Computed values

crystal  symmetry  case  theory  remark  work function [eV]  experimental value
TaNb2CN2  I4mm  (1 1 0) surface plane, 6.6 Å film  r²SCAN  -  3.22  -
AuIn2  Fm-3m  (110) surface, 4.6 Å film  PBEsol  -  4.32  -
potassium (K)  -  (001)-oriented film, about 8 Å thick, with Pb for the outermost K  PW91  -  4.31  -
ZrHfAs2Br2  P2/m  2D slab, 2 layers  LDA  -  5.10  -
zinc blende gallium bismuthide  F-43m  (1 1 0) surface plane, 13.4 Å film  PBEsol  -  4.12  -
Pd-Cu compound Pd5Cu2  C2/m  (1 0 0) surface plane, 16.4 Å film  PBEsol  -  4.99  -
ZrHfS3Se  -  P substituting for S (P_S) (site 1 of 3) in a sheet, 16.7% P  PBE  -  6.17  -
indium aluminum nitride InAlN2  Pmn2_1  (0 1 0) surface plane, 5.9 Å film  PBE  -  4.91  -
MgCuAl2  Cmcm  (001) surface, 14.2 Å film  PBE  -  4.29  -
SnTiSe2Te2  Pm  2D slab, 1 layer  r²SCAN+D3(BJ)  doubtful  5.47  -
vanadium ruthenium oxide VRuO4  P2_1/c  (0 1 0) surface plane, 9.5 Å film  PBE  -  5.20  -
Heusler FeCo2Ge  Fm-3m  (110) surface, 8.0 Å film  PBE  -  4.54  -
C54 titanium disilicide  -  (1 0 0) surface plane, 6.0 Å film  PBE  -  4.01  TiSi2 (Fddd): work function = 3.95 eV
CoCu  P-6m2  (11-20) surface, 4.9 Å film  PBEsol  -  4.55  -
Co-Fe compound CoFe  Cmmm  (1 0 0) surface plane, 4.2 Å film  r²SCAN  -  3.73  -
carbon (C)  Fmmm  2D slab, 3 layers  r²SCAN  doubtful  4.35  C (graphene monolayer, P63/mmc): work function = 4.4 eV (monolayer, UPS)